Simulation summary

Compound  Symmetry  Case  Functional  Remark  Result  expt.
Hf3Zr2N4  C2/m  -  DFT-r2SCAN  -  compression modulus 228 GPa  -
Mg3TiNi2  Fd-3m  -  DFT-r2SCAN  -  resistivity ρ at 300 K 30.5 μΩ·cm  -
LuRhO3  Pnma  -  DFT-r2SCAN  -  atomic volume 11.1 A^3/atom  -
Co5Al6  Immm  -  r²SCAN+DMFT at 600 K with a fixed double counting, paramagnetic, with an assumed rate for phonons  with mostly assumed scattering  dc resistivity ρ at T = 600 K (DMFT) 54 μΩ·cm; thermoelectric power calculated within DMFT at 600 K -4.8 μV/K  -
marcasite-type FeP2  Pnnm  -  r²SCAN+rVV10  -  atomic volume 12.5 A^3/atom  -
rock-salt BaO  Fm-3m  -  Pollmann-Büttner model on r²SCAN+rVV10, with the ions' screening  -  phonon-screened direct-exciton binding energy E_b 0.0375 eV; phonon-screened direct exciton radius 7.9 Å  -
Cr3Rh7  Amm2  -  DFT-r2SCAN  -  compression modulus 214 GPa  -
N-niobia  -  -  DFT-HSE06  -  calculated electronic band gap 3.19 eV  Nb2O5 (U3O8 type): band gap 3.3 eV
CaZnSeS  P3m1  (11-20) surface  DFT-r2SCAN  -  ionisation energy 4.89 eV  -
BZT (barium zinc tantalate)  -  -  DFT-HSE06  -  atomic volume 13.7 A^3/atom  -
bixbyite scandium(III) oxide  -  -  DFT-r2SCAN  -  E_f -3.86 eV/atom  formation enthalpy -1906.7 kJ/mol (298 K)
TlNbO4  P2/c  -  DFT-r2SCAN  -  shear elastic modulus 49 GPa; Young's modulus E 132 GPa  -
HfNb5C4  C2/m  (001) slab  DFT-r2SCAN  -  workfunction 3.24 eV  -
Y3NiZn3Ge2  P-62m  -  DFT-r2SCAN  -  atomic volume 18.9 A^3/atom  -
NbCoSn half-Heusler  -  -  r²SCAN, for one domain at 0 K  -  absolute value of the piezoelectric charge constant d_33 along the c axis 0.0 pC/N  -
BiMg2O2(PO4)  Cmcm  (221) slab  DFT-r2SCAN  -  surface energy σ 0.87 J/m2  -
CdZn3S4  P-43m  temperature: 300, carriers: holes, doping: 19  DFT-r2SCAN  -  effective polar-mode energy E_po 40 meV; longitudinal elastic stiffness given to AMSET 112 GPa  -
NdCoAl4  Pmma  (101) slab, no spin  DFT-r2SCAN  -  workfunction 3.56 eV  -
Ag2S3  Fdd2  -  DFT-HSE06  relaxed again to a c axis 16% longer than its try's  HSE06 maximum zone-center phonon frequency without the non-analytical term correction 486 cm⁻¹; Raman scattering efficiency of the strongest peak in the 150–450 cm⁻¹ range (HSE06) 477.9 10⁻⁹ per cm and steradian; HSE06 differential Raman cross section per unit volume summed over all non-LO lines between 150 and 450 cm⁻¹ 1048.3 10⁻⁹ per cm and steradian; integrated intensity of the strongest Raman peak between 150 and 450 cm⁻¹ relative to the whole spectrum (HSE06) 24 %; Raman shift of the strongest line from 150 to 450 cm⁻¹ calculated with HSE06 255 cm⁻¹  -
calcium ferrite (CaFe2O4)  -  -  DFT-r2SCAN  -  ρ_calc 4.84 g/cm3; formation energy ΔE_cp relative to the most competing phases 19 meV per atom; cohesive energy 5.39 eV/atom  density 4.68 g/cm³
TiGeO4  Cmmm  -  DFT-r2SCAN  -  calculated dE_g/d ln V -1.64 eV; band gap pressure coefficient 6.9 meV per GPa; calculated volume deformation potential of the minimum direct band gap -1.64 eV  -
Cu5ZnP  P4/mmm  -  DFT-r2SCAN  -  r2SCAN resistivity of a square wire of width 8 nm at 300 K 19.7 μΩ·cm  -
ZnNiGe2O6  R3  temperature: 300  r²SCAN+U  without scattering by spins  phonon thermal conductivity κ_ph in the direction where it is highest, from the Boltzmann equation with r2SCAN+U at 300 K 12.25 W/m-K; r2SCAN+U BTE mean phonon thermal conductivity at 300 K neglecting phonon-isotope scattering 11.68 W/m-K; κ_L along a at 300 K (BTE, r2SCAN+U) 12.25 W/m-K; lattice thermal conductivity along the b axis at 300 K (BTE, r2SCAN+U) 12.25 W/m-K; c-axis lattice thermal conductivity at 300 K from the Boltzmann transport equation with r2SCAN+U 9.84 W/m-K  -
Y2Ir5P2  P4/mmm  -  DFT-r2SCAN  -  E_f -0.97 eV/atom  -
NaHg7  Fm-3m  (110) slab  DFT-r2SCAN  -  workfunction 3.83 eV  -
MgBeS2  Pna2_1  -  DFT-HSE06  -  magnetization M 0.00 Bohr magnetons per atom  -
Zr5Si2Bi  I4/mcm  -  DFT-r2SCAN  -  calculated electronic band gap 0.00 eV  -
indium germanate  Fd-3m  -  strained cells' stresses (r²SCAN)  -  longitudinal elastic stiffness given to AMSET 359 GPa  -
CaAu4Ge2  Cmmm  -  r²SCAN, from the Fermi surface  -  mean intraband plasma frequency 6.06 eV  -
Ni2InO4  Fd-3m  -  DFT-r2SCAN  -  E_f -1.33 eV/atom  -
ZnTaO3  P-1  -  r²SCAN+rVV10  -  magnetization M 0.00 Bohr magnetons per atom  -
andalusite (Al2SiO5)  -  -  DFT-r2SCAN  -  E_f -3.21 eV/atom  formation enthalpy -2592 kJ/mol (298 K, NIST-JANAF thermochemical tables)